Computed values

We ran PBE0 on RbF3 (C2/m, monoclinic) and found that its E_form is -1.40 eV/atom.

We ran r2SCAN meta-GGA on Na4MgO3 (P-1, triclinic) and found that its E_form is -1.70 eV/atom.

When CsLaAl4Si4 (P-3m1, trigonal) is calculated with r2SCAN meta-GGA, the E_form is -0.25 eV/atom.

When Ni2RuSe6 (P21/c, monoclinic) is calculated with r2SCAN meta-GGA, the E_form is -0.38 eV/atom.

When MnBO3 (R-3, rhombohedral) is calculated with r2SCAN+U+rVV10, the E_form is -2.33 eV/atom.

We ran r2SCAN+U on BaMg2Mo3O12 (P63/m) and found that its E_form is -2.46 eV/atom.

When Cs2AgAlF6 (Fm-3m, cubic) is calculated with r2SCAN meta-GGA, the E_form is -3.06 eV/atom.

When ordered SrHf0.5Zr0.5O3 (Fm-3m, cubic) is calculated with DFT (PBE), the E_form is -3.27 eV/atom.

When Mn3Fe3Si2P (P-62m) is calculated with DFT (PBE), the E_form is -0.45 eV/atom.

When AgFeCl5 (P-1) is calculated with r2SCAN+rVV10, the E_form is -0.89 eV/atom.

When YZrO2N (Pnma, orthorhombic) is calculated with r2SCAN meta-GGA, the E_form is -3.03 eV/atom.

When HfPd (P4/mmm) is calculated with r2SCAN meta-GGA, the E_form is -0.63 eV/atom. In experiments on HfPd (Cmcm), the formation enthalpy is -134.8 kJ/mol (high-temperature mixing calorimetry at 1400 K).

We ran r2SCAN+rVV10 on ideal β-cristobalite beryllium difluoride and found that its E_form is -3.48 eV/atom. In experiments on BeF2 (Fd-3m), the formation enthalpy is -3.5 eV/atom (β-cristobalite type, 298 K).

When Mn2Pd5O12 (P2/m, monoclinic) is calculated with r2SCAN+U, the E_form is -0.85 eV/atom.

We ran r2SCAN meta-GGA on ZrVP (Pnma, orthorhombic) and found that its E_form is -1.22 eV/atom.

We ran r2SCAN meta-GGA on Ba3TaSb2As3 (P63/mcm, hexagonal) and found that its E_form is -0.98 eV/atom.

We ran r2SCAN meta-GGA on CsTaTe2 (P21/m, monoclinic) and found that its E_form is -0.62 eV/atom.

When FeCrO3 (C2/m, monoclinic) is calculated with r2SCAN+U, the E_form is -2.00 eV/atom.

We ran r2SCAN meta-GGA on L10-ordered MnGa and found that its E_form is -0.24 eV/atom.

We ran r2SCAN meta-GGA on RhGa (P63/mmc, hexagonal) and found that its E_form is -0.49 eV/atom. Measurements on RhGa (Pm-3m) find a formation enthalpy of -0.759 eV per atom (give or take 0.024, by direct synthesis calorimetry).

We ran r2SCAN meta-GGA on RbFeScF6 (I-4m2, tetragonal) and found that its E_form is -3.36 eV/atom.

We ran r2SCAN meta-GGA on MgFe3V2O8 (C2/m, monoclinic) and found that its E_form is -2.21 eV/atom.

We ran r2SCAN meta-GGA on Ti5O8 (C2/m) and found that its E_form is -3.18 eV/atom.

We ran r2SCAN+rVV10 on PTe3 (P321) (no spin) and found that its E_form is 0.19 eV/atom.